Calculated properties

hexagonal BiNbSi2 [P63mc] | r2SCAN+D3(BJ)-ATM | DOS near EF (about ±0.2 eV): 0.423 states/eV per atom
LuGaO3 [P63/mmc] | MACE-MPA-0+D3(BJ) (machine-learned potential) (remark: without LO-TO splitting) | highest phonon wavenumber at q = 0 (without LO–TO splitting): 684 cm⁻¹
orthorhombic GeSi3O8 [Cmmm], +1.12% [010]/[001] shear strain | HSE06@PBE | calculated lowest direct bandgap: 5.926 eV
monoclinic HfZrNb2N4 [P2/m] | PBEsol | a: 5.438 angstrom | unit-cell parameter b: 3.151 angstrom | unit cell dimension c: 5.454 angstrom | crystallographic density Dx: 9.646 g/cm^3 | ⟨dNN⟩: 2.216 angstrom | conventional unit cell angle β: 109.6 °
rhombohedral NbSi6C7 [R3m], biaxially strained by +2% in the (0001) plane | CHGNet 0.3.0 (machine-learned potential) | strain energy per atom: 8.051 meV atom⁻¹ | average in-plane stress (tensile positive): 5.905 GPa
orthorhombic TaNbO5 [Pmc21], biaxially strained by -1.5% in the (010) plane | RPBE | electron effective mass: 0.78 mₑ
tetragonal NaMgAs [P4/nmm], ε_[100] = -1%, uniaxial | PET-OMat-S+D3(BJ) (machine-learned potential) | strain energy per atom: 0.523 meV atom⁻¹ | stress along the uniaxial loading direction (positive for tension): -0.759 GPa
Ga2SeS [P-6m2] | PBE+D3(BJ) (remark: without LO-TO splitting) | highest phonon wavenumber at q = 0 (without LO–TO splitting): 340 cm⁻¹ [lab value: GaSe0.5S0.5 (alloy, layered hexagonal, P63/mmc): highest zone-centre phonon 340 cm⁻¹ (Raman spectroscopy)]
orthorhombic Li2PdO2 [Immm], ε_[010] = -0.75%, uniaxial | PBEsol | static dielectric constant ε0: 12
orthorhombic CdPbSeTe [Pmm2] | PET-OMat-S+D3(BJ) (machine-learned potential) | lowest zone-centre optic mode frequency (negative when imaginary): 18.22 cm⁻¹
orthorhombic TiVO4 [Pmn21], biaxially strained by +0.5% in the (001) plane | PBEsol | DOS near EF (about ±0.4 eV): 0.352 states/eV per atom | near-EF spin polarization: 87.23 % | largest local spin magnetic moment μ_spin: 0.767 Bohr magnetons | strain energy per atom: 0.469 meV atom⁻¹ | average in-plane stress (tensile positive): 1.618 GPa
orthorhombic KCuAgI3 [Pmm2] | PBE+D3 | lowest zone-centre optic mode frequency (negative when imaginary): 21.91 cm⁻¹
Pb2ZrTiO6 [Pmm2] | HSEsol | calculated lowest direct bandgap: 3.566 eV
hexagonal Ga2SbI [P-6m2] | LDA | V/N: 31 Å^3/atom
monoclinic Mg5ZnO6 [Cm] | LDA | electron effective mass: 0.32 mₑ
cubic MgAg2In [Fm-3m], ε_[111] = -4.5%, uniaxial | PBE (remark: doubtful) | strain energy per atom: 18.04 meV atom⁻¹
half-Heusler NbCoSb, biaxially strained by +2.4% in the (001) plane | vdW-DF2 (remark: doubtful: the average over energy may be far from the value at the Fermi level itself, and can even change the other way) | DOS near EF (about ±0.2 eV): 1.867 states/eV per atom
Ga3SbAs2 [P3m1] | PET-OMat-S (machine-learned potential) | V/N: 26 Å^3/atom
orthorhombic SnSi2O6 [C222] | PBE (remark: doubtful: it includes the strain energy of another functional's geometry) | heat of formation: -2.3 eV per atom
trigonal Cr5Te8 [P-3m1] | PBE | DOS near EF (about ±0.4 eV): 0.435 states/eV per atom | near-EF spin polarization: 66.01 % | largest local spin magnetic moment μ_spin: 3.100 Bohr magnetons
trigonal lanthanum yttriate [P3m1] | PBE (remark: without LO-TO splitting) | highest phonon wavenumber at q = 0 (without LO–TO splitting): 479 cm⁻¹
LiCu4PAs2 [P4/mmm] | LAK | DOS near EF (about ±0.2 eV): 0.465 states/eV per atom
monoclinic Ba2LaNbO6 [C2/m], biaxially strained by -1% in the (100) plane | PBEsol | calculated lowest direct bandgap: 3.105 eV
orthorhombic AuCuSn2 [Pnnm] | LDA | DOS near EF (about ±0.2 eV): 0.314 states/eV per atom
TiWAs2 [Imm2], -1% biaxial strain in the (010) plane | PBEsol | V/N: 16 Å^3/atom
tetragonal Li2NaGa2 [I4/mmm], lattice fixed to that of Li2SrGa2 | SCAN | DOS near EF (about ±0.2 eV): 0.413 states/eV per atom
orthorhombic Ga6P5As [C222] | PBEsol | harmonic mean of the directional hole effective masses: 0.188 mₑ
InAl2GaSe6, two-dimensional (2D) nanosheet, +2.4% in-plane biaxial strain | PBE (remark: doubtful) | ionization energy: 6.0 eV
MoRu [R-3m] | PBE | DOS near EF (about ±0.2 eV): 1.009 states/eV per atom | Fermi-surface average of vF: 5.732 10⁵ m/s
Ta2MoCo9 [R3m] | EAM (force field) | G_VRH: 55.52 GPa | isotropic Young's modulus in the Voigt–Reuss–Hill (VRH) scheme: 152.1 GPa | C11: 277.7 GPa | C12: 191.3 GPa | C13: 125.5 GPa | C33: 316.3 GPa
KNbO3 [Pm-3m], +2.4% uniaxial strain along [111], other dimensions held | PBEsol | ⟨dNN⟩: 2.171 angstrom | minimum distance from Nb to its nearest neighbors: 2.009 angstrom | longest Nb–neighbour distance in the first coordination sphere: 2.009 angstrom
monoclinic Bi4O3S3 [C2] | PBE+D3(BJ) (remark: without LO-TO splitting) | highest phonon wavenumber at q = 0 (without LO–TO splitting): 412 cm⁻¹